First-principles data

At the HSE06+D3(BJ) level, rhombohedral SnZnSe2 (R3m) (P = 4 GPa) shows a calculated Eg^dir of 0.824 eV.

According to MS-B86bl, tetragonal Ti3BC3 (P4/mmm) (at the lattice parameters of Sc3BC3) has a density of states within about 0.2 eV of the Fermi energy of 0.320 states/eV per atom.

At the PET-MAD-S 1.6 (machine-learned potential) level, tetragonal Ca4GaP (P4/mmm) (remark: without LO-TO splitting) shows a highest optical phonon frequency at Γ of 206 cm-1.

According to HSE06, monoclinic MgCd5S4Se2 (Cm) has a V/N of 26.2 Å^3/atom.

At the PET-OMat-S (machine-learned potential) level, tetragonal Mo2RhNi (I4/mmm) (remark: without LO-TO splitting) shows a highest optical phonon frequency at Γ of 230 cm-1.

At the PBEsol level, tetragonal MgZn3Se4 (P-4m2) (remark: without LO-TO splitting) shows a highest optical phonon frequency at Γ of 328 cm-1.

At the r2SCAN level, tetragonal Si5C (I-4m2) (+2.25% biaxial strain parallel to (001)) shows a strain perpendicular to the (001) plane of -1.552 %.

In the lab, unstrained Sn (I41/amd) shows a band gap of 0 eV (a metal, no gap). At the PBEsol level, β-Sn (+3% [110] uniaxial strain) shows a calculated band gap Eg of 0.00 eV.

When TaC (Fm-3m) is measured, a = 4.459 Å (NaCl type) and the density is 14.5 g/cm³ (NaCl type, X-ray density). At the r2SCAN level, rock-salt TaC shows a lattice parameter a of 4.462 Å, a crystallographic density Dx of 14.42 g/cm³, a mean nearest-neighbour distance of 2.231 Å, a minimum first-shell coordination distance d_min of Ta of 2.231 Å and a longest Ta bond length in the first coordination shell of 2.231 Å.

According to LDA, tetragonal BaMg2Ag4 (I4/mmm) (remark: doubtful) has a density of states within about 0.2 eV of the Fermi energy of 0.311 states/eV per atom.

At the vdW-DF level, CaLa2SnC (P4/mmm) shows a V/N of 28.5 Å^3/atom.

According to HSE06, trigonal Nb2TiSiC4 (P3m1) (+1.5% shear deformation between [1-100] and [0001]) has a strain-induced change in total energy of 0.484 meV per atom and a shear stress of 0.983 GPa.

According to TASK, monoclinic SrCaN4 (C2) has a density of states within about 0.4 eV of the Fermi energy of 0.450 states/eV per atom.

At the PBEsol level, hexagonal Cs4Ag2PAs (P-6m2) (at the lattice parameters of Cs4Na2PAs) shows a calculated band gap Eg of 0.00 eV.

At the PBEsol level, cubic NaCdIrH6 (F-43m) (P = 2.5 GPa) shows a calculated band gap Eg of 3.18 eV.

At the HSE06 level, triclinic MgZn2In2Se6 (P1) shows a longest Zn bond length in the first coordination shell of 2.559 Å.